Calculated properties

- AlBN2 (space group Cm), under 3 GPa pressure: r2SCAN+rVV10 length of lattice vector a 5.593 Å, unit-cell parameter b 2.702 Å, c-axis length 4.798 Å, crystal density 3.101 g cm⁻³, average nearest-neighbor distance ⟨dNN⟩ 1.579 Å, shortest N–X distance (X in the first shell) 1.492 Å
- LiScIrAs (space group F-43m): MACE-MPA-0 (machine-learned potential) polycrystalline longitudinal sound velocity 5.019 km s⁻¹, polycrystalline shear wave velocity 2.252 km s⁻¹, Debye temperature derived from elastic moduli 305.2 K
- SrMg4S3O2 (space group Cm): HSE calculated band-gap energy 3.32 eV
- IrPS (space group P213), +1.2% [001] uniaxial strain: GGA-PBEsol wavenumber of the lowest-lying optical phonon at the Brillouin zone centre (negative if imaginary) 137.1 1/cm
- IrAg7 (space group Fm-3m), +3% biaxial strain in the (001) plane, other dimensions held: CHGNet 0.3.0 (machine-learned potential) wavenumber of the lowest-lying optical phonon at the Brillouin zone centre (negative if imaginary) 39.97 1/cm
- CoCuPd8 (space group Cmmm): GGA-PBEsol net magnetization 0.39 μB per atom
- CaSnSe2 (space group P4/mmm): GGA-PBEsol max. Γ phonon freq. (computed cell) 185.3 1/cm
- Mg5ZnO6 (space group R32), (0001)-plane biaxial strain: -1%: GGA-PBEsol average volume per atom 11.0 Å³/atom
- MnTiNbAu (space group P4mm): r²SCAN (remark: without LO-TO splitting) highest optical phonon frequency at Γ 255 1/cm
- Ti2Pd3 (space group C2/m): r²SCAN average volume per atom 15.2 Å³/atom [measured: Ti2Pd3 (Cmcm): volume 15.33 Å³/atom (diffraction)]
- AgCuGa2O4 (space group P-6m2): RS-DDH calculated band-gap energy 1.93 eV
- Mn2SnS4 (space group Cmmm): OFR2 net magnetization 0.00 μB per atom